hexagonal La₃CuGeSe₇ in P6₃ / HSE06 / calculated min. direct gap: 2.25 eV; vs experimental value: band gap 2.0 eV (hexagonal, approximate value)
FePdSb in P4/nmm / r2SCAN / calculated E_gap: 0.00 eV
hexagonal ordered K₀.₅Na₀.₅O in P6₃/mmc / r2SCAN / ρ: 2.56 g/cm³ / formation energy ΔEcp relative to the most competing phases: 5 meV per atom / cohesive energy: 3.09 eV atom⁻¹
cubic Co₂BeSi in Fm-3m, Hᵢ / PBEsol / H–host binding energy for a single guest atom: -1.36 eV / relaxation volume Ω_rel of an interstitial hydrogen atom: 3.5 Å³ / H-induced change in net cell magnetic moment (one atom added): 0.00 μ_B
ThIrGe3 in Cmmm, (100) surface / r2SCAN+rVV10 / surface energy per unit area: 1.79 J m-2
orthorhombic Pd₃Bi in Pmma / r2SCAN / mean atomic volume: 17.3 Å3/atom
(0 0 1)-oriented parkerite-type Ni₃Bi₂S₂ surface, non-spin-polarized / r2SCAN / work function φ: 4.46 eV
cotunnite-type calcium dihydride in Pnma / r2SCAN / hydrogenic donor binding energy: 149.06 meV / effective Bohr radius of a hydrogenic donor: 4.4 Å / ε_static (point-charge screening): 10.9
(0001)-oriented 4H-metallic silver surface in P6₃/mmc / r2SCAN / surface energy per unit area: 0.91 J m-2; vs experimental value: Ag (Fm-3m): mean surface energy 1.14 J/m² (crystal-vapour)
Zn2BeTe3 in Imm2 / HSE06 / net magnetization: 0.00 μ_B/atom
monoclinic ordered Sr₀.₅Ca₀.₅O₂ in C2 / r2SCAN / enthalpy of formation: -2.12 eV atom⁻¹
trigonal LaTiSbO₆ in P312, temperature: 300, carriers: electrons, doping: 19 / AMSET in r2SCAN with spin-orbit coupling / μn at 300 K from AMSET: 12 cm2/V·s / n-type Seebeck coefficient S (10¹⁹ cm⁻³, 300 K, AMSET): -268 μV/K
InP: InP with 1 P, 1 Si, 1 Zn and 1 H added, and 2 In removed, structure 84cbf9 / PBEsol / energy relative to the initial configuration: -0.50 eV
rhombohedral cadmium hafnate (CdHfO₃) in R3c / r2SCAN / enthalpy of formation: -2.77 eV atom⁻¹
Ba2CuO2At in Pmmn / r2SCAN+rVV10 / mean atomic volume: 29.9 Å3/atom
tetragonal CsScCl₂F₂ in P4/mmm / r2SCAN+rVV10 / enthalpy of formation: -3.27 eV atom⁻¹
elemental ruthenium (Ru), (0001)-oriented surface / PBE / surface energy per unit area: 2.64 J m-2
tetragonal ReAlSi in P4/nmm / LDA / mean atomic volume: 13.2 Å3/atom
monoclinic zinc(II) sulfide (ZnS) in C2/m / r2SCAN / ρ: 4.04 g/cm³ / formation energy ΔEcp relative to the most competing phases: 38 meV per atom / cohesive energy: 3.16 eV atom⁻¹; vs experimental value: ZnS (wurtzite, P63mc): density 4.1 g/cm³ (300 K); ZnS (zinc blende, F-43m): cohesive energy 609 kJ/mol
hexagonal Pt₂InSn₂ in P6₃/mmc / r2SCAN / mean atomic volume: 21.5 Å3/atom
orthorhombic YbAu₂ in Imma / r2SCAN+rVV10 / mean atomic volume: 21.2 Å3/atom; vs experimental value: YbAu2 (I4/mmm): volume 19.54 Å³/atom (diffraction)
BaUO4 in R-3m, (11-20) surface / r2SCAN+rVV10 / surface energy per unit area: 0.84 J m-2
rhombohedral Li₂HfBr₆ in R-3 / r2SCAN+rVV10 / net magnetization: 0.00 μ_B/atom
rhombohedral YBiCl₆ in R-3 / r2SCAN+rVV10 / ρ: 3.80 g/cm³ / cohesive energy: 3.78 eV atom⁻¹
TbPd2P2 in I4/mmm / PBE / mean atomic volume: 16.7 Å3/atom
ZnTe with Cu impurities at 10^16.9 cm⁻³, grown at 520 °C under conditions corresponding to 1 on a scale from anion-poor (0) to anion-rich (1) / r2SCAN / log10 hole carrier concentration (cm-3): 18.07 / EA − EV: 0.0873 eV / supersaturation (μ − μ_sat): -0.868 eV
tetragonal BaAcGaO₄ in I4mm, Vac_O⁰ / r2SCAN / net moment change per monovacancy (ΔM_vac): 0.00 μ_B
tetragonal ThCu₄Al₈ in I4/mmm / r2SCAN / ρ: 5.81 g/cm³ / formation energy ΔEcp relative to the most competing phases: 14 meV per atom / cohesive energy: 4.17 eV atom⁻¹ / electronic density of states at the Fermi level N(EF): 0.36 per eV per atom
orthorhombic BaUSi₂O₈ in Cmcm / r2SCAN / mean atomic volume: 14.9 Å3/atom
cubic CdRh₂S₄ in Fd-3m / r2SCAN+rVV10 / enthalpy of formation: -0.68 eV atom⁻¹
Sr-hardystonite (distrontium zinc disilicate), (2 1 1)-oriented surface / r2SCAN / surface energy per unit area: 1.22 J m-2
monoclinic dirubidium molybdate (Rb₂MoO₄) in P2₁/c / r2SCAN / electron self-trapping energy: 1.01 eV / energy of the self-trapped electron level below the conduction band edge: 2.23 eV / depth of the self-trapped electron level on Mo: 2.23 eV